{"compound": "Bi2GeO5", "space_group": "Cmc21", "system": "(001) in-plane biaxial strain of +1%", "method": "r²SCAN", "longest O bond length in the first coordination shell [Å]": 2.808, "(001) out-of-plane strain [%]": -0.381}
{"compound": "Ba2BN2H", "space_group": "R-3m", "method": "PET-MAD-S 1.6 (machine-learned potential)", "elastic constant C44 [GPa]": 5.20, "ν (Hill average)": 0.357, "polycrystalline P-wave velocity [km s⁻¹]": 3.345, "polycrystalline transverse sound velocity [km s⁻¹]": 1.577, "elastic-constant Debye temperature TD [K]": 189.5}
{"compound": "InSb3Se4Te2", "space_group": "R3m", "method": "rVV10", "remark": "doubtful: the gap is so narrow that the bands may be crossed or inverted", "computed band gap [eV]": 0.11}
{"compound": "wurtsalt ZnZrN2", "system": "(0001) in-plane biaxial strain of +1.5%", "method": "PBEsol", "E_strained − E_unstrained [meV/atom]": 6.794, "average in-plane stress (σxx + σyy)/2 (tensile > 0) [GPa]": 6.314}
{"compound": "Ag2HfWO6", "space_group": "R-3", "method": "PET-OMAD-S (machine-learned potential)", "volume [A^3/atom]": 12.0}
{"compound": "ZrIrCu", "space_group": "Cmcm", "system": "at 20 GPa", "method": "HSE06", "remark": "without LO-TO splitting", "highest-frequency Γ mode without LO–TO splitting [1/cm]": 277}
{"compound": "GaP", "space_group": "P42/mnm", "method": "MACE-MPA-0 (machine-learned potential)", "volume [A^3/atom]": 21.9, "measured": "GaP (F-43m): volume 20.24 Å³/atom (diffraction)"}
{"compound": "L12 Pt3Sn", "method": "HISS", "volume [A^3/atom]": 16.0, "measured": "volume 16.00 Å³/atom (diffraction)"}